{"formula": "CsNaBi2Ti4O12", "sg": "Amm2", "xc": "DFT-HSE06", "cell volume per atom [Å³/atom]": 14.1}
{"formula": "cesium cyanide", "sg": "Pmmn", "xc": "DFT (LDA)", "cell volume per atom [Å³/atom]": 28.2}
{"formula": "C4H7I2NS2", "sg": "Cc", "case": "P = 10 GPa", "xc": "PBEsol+D3", "cell volume per atom [Å³/atom]": 10.5, "measured": "C4H7I2NS2 (Cc) at ambient pressure: volume 15.58 Å³/atom (293 K, diffraction)"}
{"formula": "Pd4Ag3Al", "sg": "I4/mmm", "xc": "N12", "cell volume per atom [Å³/atom]": 15.5}
{"formula": "GeSiO4", "sg": "Cmmm", "xc": "DFT-r2SCAN", "cell volume per atom [Å³/atom]": 8.5}
{"formula": "Pd4Te3SeBr8", "sg": "Cm", "xc": "r2SCAN+D3(BJ)", "cell volume per atom [Å³/atom]": 26.0}
{"formula": "Au2Pb3", "sg": "P63/mmc", "case": "+1% biaxial strain parallel to (0001)", "xc": "DFT-PBEsol", "cell volume per atom [Å³/atom]": 26.4}
{"formula": "Na4GaI5", "sg": "C2/m", "xc": "DFT-HSE06", "cell volume per atom [Å³/atom]": 34.7}
{"formula": "wurtzite magnesium telluride", "xc": "DFT-PBEsol", "cell volume per atom [Å³/atom]": 33.4, "measured": "volume 32.42 Å³/atom (diffraction)"}
{"formula": "SrCd5Bi4", "sg": "P-3m1", "case": "+1% uniaxial strain along [11-20]", "xc": "SevenNet-0 (machine-learned potential)", "remark": "doubtful: the cells may differ in a second way, such as a distortion that only some of them made, so their differences needn't come from the stated change", "cell volume per atom [Å³/atom]": 32.6}
{"formula": "Ge5SnS5Se", "sg": "P3m1", "case": "P = 4.5 GPa", "xc": "PET-MAD-S 1.6 (machine-learned potential)", "cell volume per atom [Å³/atom]": 20.0}
{"formula": "zirconium monotelluride", "sg": "F-43m", "xc": "DFT-r2SCAN", "cell volume per atom [Å³/atom]": 34.2, "measured": "ZrTe (P-6m2): volume 23.63 Å³/atom (diffraction)"}
{"formula": "C6Br6", "sg": "P21/c", "case": "-0.75% biaxial strain parallel to (100)", "xc": "r2SCAN+D3(BJ)", "cell volume per atom [Å³/atom]": 20.8}
{"formula": "Y3Co2In3", "sg": "P-62m", "xc": "DFT-PBEsol", "cell volume per atom [Å³/atom]": 21.1}
{"formula": "MgCdZnSnS4", "sg": "I-4", "xc": "DFT-HSE06", "cell volume per atom [Å³/atom]": 25.0}
{"formula": "Nd3GeN", "sg": "Pm-3m", "xc": "DFT-PBEsol", "cell volume per atom [Å³/atom]": 21.8}